We ran PET-OMAD-S (machine-learned potential) on ZnInGe [F-43m, no. 216] (remark: without LO-TO splitting) and found that its highest-frequency Γ mode without LO–TO splitting is 134 cm^-1.
We ran PBE on Cd2SeTe [R-3m, no. 166] (remark: without LO-TO splitting) and found that its highest-frequency Γ mode without LO–TO splitting is 128 cm^-1.
When Pt10AuAlP2 [Pmmm, no. 47] is calculated with MACE-MPA-0 (machine-learned potential) (remark: without LO-TO splitting), the highest-frequency Γ mode without LO–TO splitting is 341 cm^-1.
We ran PBE on GaTa [Cmmm] (remark: without LO-TO splitting) and found that its highest-frequency Γ mode without LO–TO splitting is 227 cm^-1.
We ran PBE+D3(BJ) on trigonal Se [P3221] (-1.6% biaxial strain in the (0001) plane) (remark: without LO-TO splitting) and found that its highest-frequency Γ mode without LO–TO splitting is 200 cm^-1. Measurements on unstrained Se (trigonal, P3121) find a highest zone-centre phonon of 237 cm⁻¹ (A1 Raman).
When 3C-SiC (+3% biaxial strain in the (001) plane) is calculated with PBE (remark: without LO-TO splitting), the highest-frequency Γ mode without LO–TO splitting is 743 cm^-1. Experimentally, unstrained SiC (3C (zinc blende), F-43m) has a highest zone-centre phonon of 797.5 cm⁻¹ (292 K, FTIR reflectance).
We ran PBE on KLaCr2O6 [P4/mmm] (at 2 GPa) (remark: without LO-TO splitting) and found that its highest-frequency Γ mode without LO–TO splitting is 551 cm^-1.
We ran SevenNet-0 (machine-learned potential) on Co2CO [P-6m2, no. 187] (remark: without LO-TO splitting) and found that its highest-frequency Γ mode without LO–TO splitting is 439 cm^-1.
We ran PBEsol on CoSe [P63/mmc, no. 194] (-1.2% uniaxial strain along [0001]) (remark: without LO-TO splitting) and found that its highest-frequency Γ mode without LO–TO splitting is 269 cm^-1.
We ran SevenNet-l3i5 (machine-learned potential) on MgHgSe2 [P3m1, no. 156] (remark: without LO-TO splitting) and found that its highest-frequency Γ mode without LO–TO splitting is 250 cm^-1.
We ran PBE+D3(BJ) on WSSe [Pm, no. 6] (-3.6% biaxial strain in the (001) plane) (remark: without LO-TO splitting) and found that its highest-frequency Γ mode without LO–TO splitting is 433 cm^-1. In the lab, WSSe (Janus 2H-type monolayer, P3m1) shows a highest zone-centre phonon of 423 cm⁻¹ (monolayer, 10 K, Raman).
We ran PBE+D3(BJ) on WZrS4 [P-6m2, no. 187] (remark: without LO-TO splitting) and found that its highest-frequency Γ mode without LO–TO splitting is 408 cm^-1.
When a sheet of InSe (-0.5% biaxial strain in its plane) is calculated with PBE (remark: without LO-TO splitting), the highest-frequency Γ mode without LO–TO splitting is 219 cm^-1.
We ran PBEsol on AgHgN [P-6m2, no. 187] (remark: without LO-TO splitting) and found that its highest-frequency Γ mode without LO–TO splitting is 597 cm^-1.
When CsCl-type LaHg [Pm-3m, no. 221] (+3% biaxial strain in the (001) plane, other dimensions held) is calculated with CHGNet 0.3.0 (machine-learned potential) (remark: without LO-TO splitting), the highest-frequency Γ mode without LO–TO splitting is 47 cm^-1.
We ran r²SCAN on Zn2SSe [Pmn21, no. 31] (remark: without LO-TO splitting) and found that its highest-frequency Γ mode without LO–TO splitting is 319 cm^-1.
We ran PET-OMat-S (machine-learned potential) on Cd2SnGeO6 [R3, no. 146] (on the lattice of Cu2SnGeO6) (remark: without LO-TO splitting) and found that its highest-frequency Γ mode without LO–TO splitting is 817 cm^-1.
We ran PBEsol on SrCd3F8 [Pm-3m, no. 221] (at 2 GPa) (remark: without LO-TO splitting) and found that its highest-frequency Γ mode without LO–TO splitting is 398 cm^-1.
We ran r²SCAN on wurtzite GaAs [P63mc] (-1.2% biaxial strain in the (0001) plane) (remark: without LO-TO splitting) and found that its highest-frequency Γ mode without LO–TO splitting is 274 cm^-1. As measured, GaAs (P63mc) has a highest zone-centre phonon of 267 cm⁻¹ (nanostructure, Raman scattering at room temperature).
We ran MACE-MPA-0 (machine-learned potential) on NaGaH4 [P42/nmc, no. 137] (remark: without LO-TO splitting) and found that its highest-frequency Γ mode without LO–TO splitting is 1789 cm^-1.
We ran PBEsol on Ta2O5 [Cmmm, no. 65] (remark: without LO-TO splitting) and found that its highest-frequency Γ mode without LO–TO splitting is 849 cm^-1.
When ZnSiO3 ilmenite is calculated with PBE (remark: without LO-TO splitting), the highest-frequency Γ mode without LO–TO splitting is 750 cm^-1.
We ran LDA on TaNbBi2 [Imm2, no. 44] (remark: without LO-TO splitting) and found that its highest-frequency Γ mode without LO–TO splitting is 217 cm^-1.
When Ga2AlBAs4 [P3m1] (-4.5% uniaxial strain along [1-100], other dimensions held) is calculated with GFN1-xTB (tight binding) (remark: without LO-TO splitting), the highest-frequency Γ mode without LO–TO splitting is 608 cm^-1.